wolframite-type scandium orthoniobate, calcium replacing scandium, substituted fraction x = 1/4; DFT-HSE06; calculated largest gap near E_F 3.439 eV; calculated energy separation between the highest filled and lowest empty states 1.361 eV; net spin magnetic moment per cell 1 μ_B; maximum local spin moment 0.476 μ_B [expt.: undoped ScNbO4 (monoclinic wolframite-type, P2/c): band gap = 4.8 eV (powder, UV-vis diffuse reflectance)]
Ti₃CN₂ [Cmcm], (010) facet, 12.7-Å-thick slab; MACE-MPA-0 (machine-learned potential); surface energy γ 1.97 J/m^2
LaSAt [R3̄m], neutral astatine vacancy, 24-atom host supercell; rVV10 (remark: doubtful: the moment doesn't fit the electron count, so bands are partly filled on this k-mesh); net spin magnetic moment per cell 0.566 μ_B; maximum local spin moment 0.051 μ_B
L12 Mn3Sb [Pm-3m], (111) surface, 6.5 Å film; rev-vdW-DF2 (remark: doubtful: it includes the strain energy of another functional's geometry); surface energy γ 1.17 J/m^2